First-principles data

r²SCAN run on monoclinic ordered Hf0.5Zr0.5O2 (No. 7) finished: formation energy = -3.85 eV atom⁻¹
PET-OMAD-S (machine-learned potential) run on orthorhombic Pb2IrCa (No. 63), ε_biax = -2% in the (001) plane finished: energy difference ΔE with respect to the unstrained lattice = 4.897 meV per atom, ⟨σ∥⟩ (tension positive) = -1.736 GPa
PET-OMat-S (machine-learned potential) run on tetragonal Au5V4Nb (No. 123) finished: C44 = 93.55 GPa, νH = 0.370, isotropic aggregate VP = 3.899 km s⁻¹, transverse acoustic velocity vT in polycrystalline form = 1.769 km s⁻¹, elastic Debye temperature θD = 234.9 K
GGA-PBEsol run on tetragonal Cr3Sr2As2O2 (No. 139), collinear AFM, moments changing sign from one (100) plane to the next (remark: doubtful: differences from other cells or methods may come from unequal k-meshes, smearings or other settings) finished: maximum atom-resolved spin moment = 2.551 μB [experiment: Cr3Sr2As2O2 (I4/mmm): ordered moment 2.19 μB (for Cr, 4 K, neutron powder diffraction)]
r²SCAN run on trigonal CrRbSe2O8 (No. 147), parallel spins finished: mean atomic volume = 15.2 Å³ per atom
Stillinger-Weber (force field) run on orthorhombic Zn6SSe2Te3 (No. 25) finished: minimum optical phonon frequency ω_min at the Γ point (imaginary modes negative) = 53.08 cm^-1
r²SCAN run on monoclinic Ga2InNAsP (No. 6) finished: formation energy = -0.32 eV atom⁻¹
r²SCAN run on HfWO4 (P4/nmm), +1% biaxial strain in the (001) plane finished: out-of-plane strain normal to (001) = -0.485 %
HSE06 run on InI3, free-standing 2D crystal finished: mean NN distance = 2.927 Å, height difference Δz between the highest and lowest atoms = 3.383 Å, lattice parameter a = 7.385 Å, average distance from the I site to its 2 nearest neighbors = 2.927 Å
vdW-DF3-opt2 run on orthorhombic CO2 (No. 60), at 1.5 gigapascals (remark: without LO-TO splitting) finished: maximum zone-center phonon frequency (no LO-TO splitting) = 2408 cm^-1 [experiment: CO2 (alpha-CO2 (cubic), Pa-3): highest zone-centre phonon 2344 cm⁻¹ (film, 65 K, infrared transmission spectroscopy)]
HSE06 run on orthorhombic Zr2TiC2 (No. 71), using the HfZr2C2 cell parameters finished: D(E) averaged from about 0.2 eV below to about 0.2 eV above EF = 0.443 states/eV per atom, Hill-averaged shear modulus GH = 93.78 GPa, Young's modulus (Voigt–Reuss–Hill average) = 226.6 GPa, νH = 0.208, isotropic aggregate VP = 6.792 km s⁻¹, transverse acoustic velocity vT in polycrystalline form = 4.123 km s⁻¹
r²SCAN run on tetragonal CrRe4Si3 (No. 140) finished: mean atomic volume = 13.1 Å³ per atom